When ordered Ga$_{0.5}$Al$_{0.5}$As$_{0.5}$Sb$_{0.5}$ (Pmm2) is calculated with SG4, the volume is 25.6 Å³/atom.
We ran SevenNet-0 (machine-learned potential) on Cu2 Ni1 Sr1 (R$\bar{3}$m) and found that its volume is 19.2 Å³/atom.
When CaSnO$_{3}$ (calcium stannate) (R$\bar{3}$) is calculated with PBEsol, the volume is 13.3 Å³/atom. As measured, it has a volume of 13.29 Å³/atom (diffraction).
When LaCuAl3 (Fmm2) is calculated with r2SCAN, the volume is 19.6 Å³/atom.
When ordered Cs$_{0.5}$Rb$_{1.5}$Te (P$\bar{4}$m2) is calculated with PBEsol, the volume is 51.7 Å³/atom.
When Cu1 Ga1 Te4 Zn2 (I$\bar{4}$2m) (biaxially strained by +1.6% in the (100) plane) is calculated with HSE06, the volume is 28.7 Å³/atom.
We ran HSE03 on Au1 Ca1 Mn1 Si2 (I$\bar{4}$m2) and found that its volume is 18.7 Å³/atom.
We ran PET-OMat-S (machine-learned potential) on C15 NbCr2 (Fd-3m) (-0.8% uniaxial strain along [001]) and found that its volume is 14.0 Å³/atom. As measured, unstrained NbCr2 (Fd-3m) has a volume of 14.13 Å³/atom (diffraction).